DFT results

formula  symmetry  case  measured  method  result
In2PAs  P-4m2  -  -  PET-OMAD-S (machine-learned potential)  VRH shear modulus G 28.07 GPa; isotropic Young's modulus in the Voigt–Reuss–Hill (VRH) scheme 72.68 GPa; elastic stiffness coefficient c$_{11}$ 103.4 GPa; elastic stiffness coefficient c$_{12}$ 26.90 GPa; elastic stiffness coefficient c$_{13}$ 46.71 GPa; elastic stiffness coefficient c$_{33}$ 83.54 GPa
hexagonal diamond Si  P6$_3$/mmc  uniaxially strained by +1.5% along [11$\bar{2}$0]  unstrained Si (Fd-3m): shear modulus 64 GPa (300 K), Young's modulus 162 GPa, longitudinal speed of sound 8.47 km/s; unstrained Si (cubic, Fd-3m): Poisson's ratio 0.28  DFT-PBEsol  VRH shear modulus G 60.20 GPa; isotropic Young's modulus in the Voigt–Reuss–Hill (VRH) scheme 147.8 GPa; E$_{strain}$ 2.275 meV atom⁻¹; applied uniaxial stress (σ > 0 for tension) 2.423 GPa; Hill-averaged Poisson ratio 0.228; longitudinal acoustic velocity (polycrystalline average) 8.598 km/s
rock-salt KCl  Fm-3m  -  shear modulus 10.5 GPa (isotropic-solid value), Young's modulus 24.1 GPa, C11 40.5 GPa (sylvite, single crystal, 298 K), C12 6.9 GPa (cubic, single crystal, 298 K, adiabatic), C44 6.3 GPa (300 K), Poisson's ratio 0.29 (rocksalt)  DFT-PBE  VRH shear modulus G 9.20 GPa; isotropic Young's modulus in the Voigt–Reuss–Hill (VRH) scheme 23.22 GPa; elastic stiffness coefficient c$_{11}$ 36.21 GPa; elastic stiffness coefficient c$_{12}$ 6.33 GPa; elastic stiffness coefficient c$_{44}$ 6.58 GPa; Hill-averaged Poisson ratio 0.262
BeTe  F$\bar{4}$3m  -  BeTe (F-43m): C11 89 GPa (film, Raman frequencies of folded acoustic phonons)  DFT (LDA)  VRH shear modulus G 43.52 GPa; isotropic Young's modulus in the Voigt–Reuss–Hill (VRH) scheme 106.6 GPa; elastic stiffness coefficient c$_{11}$ 107.1 GPa; elastic stiffness coefficient c$_{12}$ 43.24 GPa; elastic stiffness coefficient c$_{44}$ 53.55 GPa
NaYS$_2$  R$\bar{3}$m  2 GPa  -  DFT-PBEsol  VRH shear modulus G 35.96 GPa; isotropic Young's modulus in the Voigt–Reuss–Hill (VRH) scheme 89.40 GPa; elastic stiffness coefficient c$_{11}$ 124.3 GPa; elastic stiffness coefficient c$_{12}$ 34.79 GPa; elastic stiffness coefficient c$_{13}$ 34.15 GPa
GaScN$_2$  R$\bar{3}$m  using the GaAlN$_2$ cell parameters  -  PET-MAD-S 1.6 (machine-learned potential)  VRH shear modulus G 226.7 GPa; isotropic Young's modulus in the Voigt–Reuss–Hill (VRH) scheme 580.0 GPa; elastic stiffness coefficient c$_{11}$ 749.5 GPa; elastic stiffness coefficient c$_{12}$ 293.5 GPa; elastic stiffness coefficient c$_{13}$ 284.9 GPa; elastic stiffness coefficient c$_{33}$ 720.9 GPa
LuAsO$_4$  I4$_1$/amd  -  -  PET-OMAD-S (machine-learned potential)  VRH shear modulus G 55.24 GPa; isotropic Young's modulus in the Voigt–Reuss–Hill (VRH) scheme 143.4 GPa; elastic stiffness coefficient c$_{11}$ 187.6 GPa; elastic stiffness coefficient c$_{12}$ 54.35 GPa; elastic stiffness coefficient c$_{13}$ 76.43 GPa; elastic stiffness coefficient c$_{33}$ 312.2 GPa
hexagonal close-packed Y  -  -  shear modulus 25.6 GPa (CRC handbook value), Young's modulus 65 GPa, C11 79.51 GPa (α, hcp, single crystal, 300 K, adiabatic), C12 28.5 GPa (hcp, single crystal, 350 K), C13 20 GPa (α, single crystal), C33 76.9 GPa (hcp, single crystal, 300 K)  PET-MAD-S 1.6 (machine-learned potential)  VRH shear modulus G 22.66 GPa; isotropic Young's modulus in the Voigt–Reuss–Hill (VRH) scheme 56.68 GPa; elastic stiffness coefficient c$_{11}$ 72.32 GPa; elastic stiffness coefficient c$_{12}$ 23.84 GPa; elastic stiffness coefficient c$_{13}$ 22.36 GPa; elastic stiffness coefficient c$_{33}$ 60.45 GPa
AgMo3  Pm-3m  -  -  PET-OMAD-S (machine-learned potential)  VRH shear modulus G 80.24 GPa; isotropic Young's modulus in the Voigt–Reuss–Hill (VRH) scheme 215.7 GPa; elastic stiffness coefficient c$_{11}$ 283.0 GPa; elastic stiffness coefficient c$_{12}$ 205.1 GPa; elastic stiffness coefficient c$_{44}$ 129.6 GPa; Hill-averaged Poisson ratio 0.344
Hg$_4$TeS$_3$  P$\bar{4}$3m  -  -  PET-OMAD-S (machine-learned potential)  VRH shear modulus G 14.02 GPa; isotropic Young's modulus in the Voigt–Reuss–Hill (VRH) scheme 38.62 GPa; highest zone-center phonon frequency of the computed cell 246.6 cm-1; energy of mixing ΔE$_{mix}$ (reference states: HgTe and HgS, both in space group F$\bar{4}$3m) 22.64 meV atom⁻¹; Hill-averaged Poisson ratio 0.377; longitudinal acoustic velocity (polycrystalline average) 3.029 km/s
Y$_4$As$_3$P  Pm$\bar{3}$m  -  -  PET-OMAD-S (machine-learned potential)  VRH shear modulus G 49.42 GPa; isotropic Young's modulus in the Voigt–Reuss–Hill (VRH) scheme 124.1 GPa; highest zone-center phonon frequency of the computed cell 233.0 cm-1; energy of mixing ΔE$_{mix}$ (reference states: YAs and YP, both in space group Fm$\bar{3}$m) 5.429 meV atom⁻¹; Hill-averaged Poisson ratio 0.255; longitudinal acoustic velocity (polycrystalline average) 5.263 km/s
cubic AlAs  -  uniaxially strained by +3% along [110]  unstrained AlAs (F-43m): shear modulus 44 GPa, Young's modulus 116 GPa; unstrained AlAs (zincblende, F-43m): Poisson's ratio 0.26  DFT-PBEsol  VRH shear modulus G 39.19 GPa; isotropic Young's modulus in the Voigt–Reuss–Hill (VRH) scheme 98.57 GPa; E$_{strain}$ 6.375 meV atom⁻¹; applied uniaxial stress (σ > 0 for tension) 2.955 GPa; Hill-averaged Poisson ratio 0.258
Al$_4$P$_3$As  R3m  -  -  PET-MAD-S 1.6 (machine-learned potential)  VRH shear modulus G 45.39 GPa; isotropic Young's modulus in the Voigt–Reuss–Hill (VRH) scheme 113.7 GPa; elastic stiffness coefficient c$_{11}$ 146.3 GPa; elastic stiffness coefficient c$_{12}$ 46.70 GPa; elastic stiffness coefficient c$_{13}$ 36.71 GPa; elastic stiffness coefficient c$_{33}$ 156.7 GPa
Y$_2$ScInN$_4$  R$\bar{3}$m  -  -  PET-OMat-S (machine-learned potential)  VRH shear modulus G 96.53 GPa; isotropic Young's modulus in the Voigt–Reuss–Hill (VRH) scheme 242.0 GPa; elastic stiffness coefficient c$_{11}$ 315.4 GPa; elastic stiffness coefficient c$_{12}$ 98.29 GPa; elastic stiffness coefficient c$_{13}$ 83.10 GPa; elastic stiffness coefficient c$_{33}$ 311.7 GPa
In$_4$Sb$_3$As  P$\bar{4}$3m  -  -  PET-OMAD-S (machine-learned potential)  VRH shear modulus G 20.68 GPa; isotropic Young's modulus in the Voigt–Reuss–Hill (VRH) scheme 53.52 GPa; highest zone-center phonon frequency of the computed cell 193.2 cm-1; energy of mixing ΔE$_{mix}$ (reference states: InAs and InSb, both in space group F$\bar{4}$3m) 11.65 meV atom⁻¹; Hill-averaged Poisson ratio 0.294; empirical Vickers hardness estimate 3.122 GPa
LuScInN$_3$  I4mm  -  -  PET-MAD-S 1.6 (machine-learned potential)  VRH shear modulus G 130.6 GPa; isotropic Young's modulus in the Voigt–Reuss–Hill (VRH) scheme 315.3 GPa; elastic stiffness coefficient c$_{11}$ 366.9 GPa; elastic stiffness coefficient c$_{12}$ 63.06 GPa; elastic stiffness coefficient c$_{13}$ 107.8 GPa; elastic stiffness coefficient c$_{33}$ 322.0 GPa
W$_2$PtAl$_5$  P4/mmm  -  -  PET-MAD-S 1.6 (machine-learned potential)  VRH shear modulus G 81.63 GPa; isotropic Young's modulus in the Voigt–Reuss–Hill (VRH) scheme 211.4 GPa; elastic stiffness coefficient c$_{11}$ 263.7 GPa; elastic stiffness coefficient c$_{12}$ 163.6 GPa; elastic stiffness coefficient c$_{13}$ 101.7 GPa; elastic stiffness coefficient c$_{33}$ 285.9 GPa
Zn$_4$SO$_3$  P$\bar{4}$3m  -  -  DFT-PBEsol  VRH shear modulus G 37.67 GPa; isotropic Young's modulus in the Voigt–Reuss–Hill (VRH) scheme 102.5 GPa; highest zone-center phonon frequency of the computed cell 466.6 cm-1; energy of mixing ΔE$_{mix}$ (reference states: ZnS and ZnO, both in space group F$\bar{4}$3m) 74.15 meV atom⁻¹; Hill-averaged Poisson ratio 0.360; longitudinal acoustic velocity (polycrystalline average) 5.720 km/s
Al$_5$BN$_6$  P31m  -  -  PET-OMAD-S (machine-learned potential)  VRH shear modulus G 135.2 GPa; isotropic Young's modulus in the Voigt–Reuss–Hill (VRH) scheme 335.6 GPa; highest zone-center phonon frequency of the computed cell 797.1 cm-1; energy of mixing ΔE$_{mix}$ (reference states: AlN and BN, both in space group P63mc) 107.5 meV atom⁻¹; Hill-averaged Poisson ratio 0.241; empirical Vickers hardness estimate 20.42 GPa
VGeSi  I4mm  -  -  PET-OMAD-S (machine-learned potential)  VRH shear modulus G 114.8 GPa; isotropic Young's modulus in the Voigt–Reuss–Hill (VRH) scheme 277.3 GPa; elastic stiffness coefficient c$_{11}$ 239.8 GPa; elastic stiffness coefficient c$_{12}$ 143.4 GPa; elastic stiffness coefficient c$_{13}$ 81.41 GPa; elastic stiffness coefficient c$_{33}$ 332.3 GPa
beta-SnTe  -  3 GPa  SnTe (Fm-3m) at ambient pressure: shear modulus 20.8 GPa (isotropic average of measured elastic constants), Young's modulus 51.2 GPa (ultrasonic pulse echo), C12 7.5 GPa (298 K), Poisson's ratio 0.267 (isotropic average of measured elastic constants); SnTe (cubic, Fm-3m) at ambient pressure: C11 109.3 GPa (293 K); SnTe (rock salt, Fm-3m) at ambient pressure: C44 9.7 GPa (293 K)  DFT-PBEsol  VRH shear modulus G 33.81 GPa; isotropic Young's modulus in the Voigt–Reuss–Hill (VRH) scheme 85.58 GPa; elastic stiffness coefficient c$_{11}$ 172.6 GPa; elastic stiffness coefficient c$_{12}$ 4.95 GPa; elastic stiffness coefficient c$_{44}$ 16.44 GPa; Hill-averaged Poisson ratio 0.266
2H-SnS$_2$  P$\bar{3}$m1  +0.75% isotropic strain within the (0001) plane  -  PBE+D3(BJ)  VRH shear modulus G 23.18 GPa; isotropic Young's modulus in the Voigt–Reuss–Hill (VRH) scheme 57.04 GPa; elastic stiffness coefficient c$_{11}$ 120.9 GPa; elastic stiffness coefficient c$_{12}$ 31.04 GPa; elastic stiffness coefficient c$_{13}$ 14.46 GPa
Sc$_2$AlN$_3$  I4/mmm  uniaxially strained by +4.5% along [001]  -  DFT-PBEsol  VRH shear modulus G 155.2 GPa; isotropic Young's modulus in the Voigt–Reuss–Hill (VRH) scheme 365.6 GPa; elastic stiffness coefficient c$_{11}$ 476.5 GPa; elastic stiffness coefficient c$_{12}$ 73.75 GPa; elastic stiffness coefficient c$_{13}$ 104.7 GPa
pyrite-type AuSb$_2$  -  -  -  PET-OMAD-S (machine-learned potential)  VRH shear modulus G 24.19 GPa; isotropic Young's modulus in the Voigt–Reuss–Hill (VRH) scheme 66.03 GPa; elastic stiffness coefficient c$_{11}$ 120.8 GPa; elastic stiffness coefficient c$_{12}$ 62.00 GPa; elastic stiffness coefficient c$_{44}$ 21.22 GPa; Hill-averaged Poisson ratio 0.365